Calculated properties

Th2S3 (Pnma) | PBE0 | theoretical minimum direct band gap 0.51 eV
scheelite-type CaMoO4 (I41/a) | r²SCAN+D4 (remark: the highest of several in any direction) | LO(Γ) frequency 920 cm⁻¹
PbTl4Te3 (I4/mcm), structure relaxed with r2SCAN+rVV10 | LC-ωPBE | theoretical minimum direct band gap 3.76 eV [observed: band gap = 0.19 eV (tetragonal, single crystal, ellipsometry / UV-vis diffuse reflectance)]
rutile-type MnF2 | LAK | compressional wave velocity vp 5.88 km s⁻¹ | shear wave velocity 2.56 km s⁻¹ | Debye temperature 349 K [observed: longitudinal speed of sound = 5.71 km/s (rutile, polycrystal), transverse speed of sound = 2.764 km/s (rutile, 293 K, Hill average of single-crystal constants, pulse ultrasonic), Debye temperature = 397.5 K (rutile, 298 K, from elastic constants, from Hill average sound velocities at room temperature, ultrasonic pulse)]
rock-salt CoO | BLYP (remark: without LO-TO splitting) | highest Γ-point phonon frequency 324 cm⁻¹ [observed: highest zone-centre phonon = 363.1 cm⁻¹ (distorted rocksalt, antiferromagnetic, single crystal, 8 K, infrared reflectivity)]
Ag2KPS4 (I-42m) | optB86b-vdW | length of lattice vector a 6.632 Å | lattice parameter c 8.089 Å [observed: a = 6.647, c = 8.169 Å (diffraction)]
La5Si3 (I4/mcm) | r²SCANh | spin contribution to the La magnetic moment 0.25 Bohr magnetons
Co2MnSn (Fm-3m) | HSE06+D3 (remark: in its own antiferromagnetic order) | total magnetic moment per atom 0.0 Bohr magnetons per atom [observed: saturation moment per atom = 1.27 μB]
iridarsenite (IrAs2) (P21/c) | SCAN | length of lattice vector a 6.051 Å | cell length b 6.062 Å | lattice parameter c 6.155 Å | angle between the a and c axes 112.78 degrees [observed: a = 6.055, b = 6.072, c = 6.159 Å (powder, on the paper's own axes)]
Na2Mg(CO3)2 (R-3) | B3LYP | mean atomic volume 11 Å³/atom [observed: volume = 10.52 Å³/atom (diffraction)]
Ta3N5 (Cmcm) | r²SCAN0 | theoretical energy band gap 3.2 eV
Ti6Na2O13 (C2/m) | r2SCAN | length of lattice vector a 15.088 Å | cell length b 3.725 Å | lattice parameter c 9.202 Å | angle between the a and c axes 98.88 degrees
K3B6O10Br (R3m) | r²SCAN0 | theoretical minimum direct band gap 7.77 eV
eulytite (Bi4Si3O12) | r²SCAN+rVV10 | G_iso 57.9 GPa | tensile modulus (isotropic) 137 GPa | isotropic Poisson's ratio 0.187 | elastic modulus C11 157 GPa | elastic modulus C12 31.5 GPa | elastic modulus C13 31.5 GPa
Al2Ca3Si3O12 (Ia-3d) | r²SCAN0 | ΔEf -3.4 eV/atom [observed: formation enthalpy = -6622 kJ/mol, or -3.4317 eV/atom (grossular, 298 K)]
SmPO4 (P21/c) | r²SCAN+D3 (remark: 4f levels left out) | theoretical minimum direct band gap 6.52 eV